Calculated properties

- USbSe (space group P4/nmm): BEEF-vdW magnetization M 0.90 μ_B/atom; vs experiment: saturation moment per atom = 0.56 μB (5 K, spontaneous moment from easy-axis magnetisation)
- ScHfRuCo (space group P4mm): AM05 magnetization M 0.05 μ_B/atom
- Pd3Cu3Co2 (space group Pmmn), 2/2 superlattice: r2SCAN magnetization M 0.58 μ_B/atom
- Mn2SSe2, sheet, two layers, parallel, Se over Se: HSE06 magnetization M 1.60 μ_B/atom
- SmLiTe2 (space group R-3m): PBEsol+SOC magnetization M 1.28 μ_B/atom
- Ag2AlFeCl6I2 (space group P1), 2 + 2 superlattice: r2SCAN magnetization M 0.42 μ_B/atom
- PtCoMg4Ba2 (space group C2/m), 2/2 superlattice: optB86b-vdW magnetization M 0.02 μ_B/atom
- MnSeTe, two-dimensional crystal, 2L, θ = 180°, Se atop Se: HSE03 magnetization M 1.02 μ_B/atom
- Ni2VHfGe2 (space group Pmm2), 1/1 superlattice: LDA magnetization M 0.00 μ_B/atom
- Ni2CoMn (space group P4/mmm): BLYP magnetization M 1.14 μ_B/atom
- ordered AmOBr0.5Cl0.5 (space group P2_1/m), 2/2 superlattice: HSE06 magnetization M 2.00 μ_B/atom
- PtCo4Mo (space group F-43m): AM05 (remark: doubtful) magnetization M 0.72 μ_B/atom